- Ba2ZrTiO6 (Fm-3m): r2SCAN0 calculated electronic band gap 4.96 eV [measured: Ba2ZrTiO6 (alloy, Pm-3m): band gap = 3.3 eV (diffuse reflectance)]
- Heusler TiCo2Sn (Fm-3m): DFT-PBE total magnetic moment per atom 0.50 Bohr magnetons per atom [measured: net moment = 0.492 μB/atom (at 5 K, by SQUID magnetometry, on a polycrystal)]
- CdAs2 (I4122), +3% biaxial strain in the (001) plane: DFT (r2SCAN) calculated min. direct gap 1.051 eV
- GeSiO4 (I-4), -2% uniaxial strain along [100]: DFT-PBEsol electron effective mass 0.56 m₀
- hexagonal LaCu₂ (P6/mmm): PW91 cell volume per atom 21.0 Å³/atom [measured: volume = 20.81 Å³/atom (diffraction)]
- zinc-blende CdS (F-43m), -1.5% biaxial strain in the (001) plane: GW (G0W0@LDA) calculated electronic band gap 1.97 eV [measured: unstrained CdS (β, zincblende, F-43m): band gap = 2.5 eV]
- orthorhombic Mg₃ZnS₃Se (Pmm2), (001)-plane biaxial strain: -1%: DFT-PBE (remark: doubtful) orientationally averaged effective hole mass (harmonic average) 0.915 m₀
- rhombohedral CdZnSn₂O₆ (R3): DFT-PBE (remark: without LO-TO splitting) highest Γ-point phonon frequency 580 cm⁻¹
- HfN (P63/mmc): PET-MAD-S 1.6 (machine-learned potential) cell volume per atom 12.0 Å³/atom [measured: HfN (Fm-3m): volume = 11.53 Å³/atom (diffraction)]
- MoPt2-type VNi₂, under uniaxial strain of +2% in the [100] direction, other dimensions fixed: rev-vdW-DF2 DOS near EF (about ±0.2 eV) 0.914 states/eV per atom, average Fermi velocity 3.291 10⁵ m/s
- orthorhombic ordered Sn₀.₁Si₀.₄Ge₀.₅ (Imm2), (001)-plane biaxial strain: -1%: DFT (r2SCAN) maximum distance from Si to its first-shell neighbors 2.417 angstrom, lattice strain Δd/d0 of the (001) planes 0.722 %
- tetragonal RhCu₂ (I4/mmm): DFT-PBE cell volume per atom 12.8 Å³/atom
- monoclinic YScAl₂N₄ (P2/m), (001)-plane biaxial strain: -1%: optB88-vdW cell volume per atom 10.6 Å³/atom
- hexagonal TiMoS₄ (P6̄m2), +0.75% [11̄00] uniaxial strain: LAK calculated electronic band gap 0.00 eV
- monoclinic Ti₃VO₈ (C2/m), +5.4% shear deformation between [010] and [100]: DFT-PBE total magnetic moment per atom 0.08 Bohr magnetons per atom
- Ge3Si3N8 (C2), +2.4% uniaxial strain along [001], other dimensions held: PET-OMat-S+D3(BJ) (machine-learned potential) E_strained − E_unstrained 6.020 meV per atom, applied uniaxial stress (σ > 0 for tension) 7.602 GPa
- 8H-silicon carbide, (0001)-plane biaxial strain: +2%: GLLB-SC calculated min. direct gap 4.049 eV [measured: unstrained SiC (3C, F-43m): smallest direct gap = 6.0 eV (298 K)]
- germanium monosulfide (GeS), 2D sheet, +1.6% in-plane uniaxial strain perpendicular to the shortest lattice vector: DFT-PBEsol (remark: doubtful) b 4.073 angstrom
- tetragonal Sr₂ZrTiO₆ (P4mm): DFT (LDA) (remark: doubtful) average nearest-neighbor distance at the 4-coordinate Sr site 2.612 angstrom
- tetragonal MnCuAl₄ (I422): SCAN DOS near EF (about ±0.2 eV) 0.283 states/eV per atom, spin polarization ratio near the Fermi energy 45.51 %, maximum atom-resolved spin moment 1.828 μ_B
- tetragonal Ba₂ZrHfO₆ (P4/mmm): MACE-MPA-0+D3(BJ) (machine-learned potential) ΔEf -3.54 eV atom⁻¹
- tetragonal CaHfSb₂S₂ (P4mm): DFT-PBE ΔEf -0.96 eV atom⁻¹
- tetragonal ordered Zr₀.₇₅Ti₀.₂₅O₂ (I4̄2m), (110)-plane biaxial strain: -2%: rigid-ion Morse (force field) cell volume per atom 11.0 Å³/atom
- C15 yttrium dialuminide: DFT-PBEsol calculated electronic band gap 0.00 eV [measured: band gap = 0 eV (a metal, no gap)]
- argutite (germanium oxide), +1% biaxial strain in (001), no Poisson relaxation: rigid-ion Morse (force field) E_strained − E_unstrained 3.479 meV per atom, mean in-plane normal stress in the tension-positive convention 5.738 GPa
- zinc-blende GaN (F-43m): SevenNet-0 (machine-learned potential) G_Hill 85.05 GPa, Hill-averaged Young's modulus 221.0 GPa, stiffness matrix element C11 248.1 GPa, stiffness matrix element C12 151.1 GPa, stiffness matrix element C44 123.8 GPa, Poisson's ratio (Voigt–Reuss–Hill average) 0.299 [measured: C11 = 285 GPa (4.7 K, picosecond acoustics); GaN (F-43m): Young's modulus = 293 GPa (film, Berkovich nanoindentation), C12 = 149 GPa (film, 515 nm, 295 K, surface Brillouin scattering), C44 = 157.7 GPa (film, 515 nm, 295 K, surface Brillouin scattering); GaN (P63mc): Poisson's ratio = 0.18 (single crystal, 298 K); GaN (hexagonal, P63mc): shear modulus = 121 GPa (Voigt average of measured single-crystal stiffnesses)]
- monoclinic Li₇Mn₄CoO₁₂ (C2), (001)-plane biaxial strain: -1%: DFT-PBEsol (remark: not the ground state) maximum distance from Li to its first-shell neighbors 2.153 angstrom, lattice strain Δd/d0 of the (001) planes 0.463 %
- monoclinic YScTi₂O₇ (C2): DFT-PBE (remark: doubtful: it includes the strain energy of another functional's geometry) ΔEf -3.31 eV atom⁻¹
- tetragonal K₂AgFeH₆ (P4/mmm): DFT-PBE ρ_calc 3.334 g cm⁻³, mean nearest-neighbour (NN) spacing 1.938 angstrom, unit cell dimension a 3.670 angstrom, unit-cell edge length c 9.170 angstrom, average nearest-neighbor distance at the 4-coordinate Ag site 1.835 angstrom
- cubic Pt₂MnGa (Fm3̄m): DFT-PBE (remark: doubtful: the cell is unstable against strain in DFT) stiffness matrix element C11 137.2 GPa, stiffness matrix element C12 192.5 GPa, stiffness matrix element C44 67.24 GPa
- tetragonal PbGe₃ (P4̄m2), in the unit cell of SnGe₃: PBEsol+SOC (remark: doubtful) DOS near EF (about ±0.2 eV) 0.104 states/eV per atom
- Li2BiAsCl12 (P-1): r2SCAN+SOC electron effective mass 1.53 m₀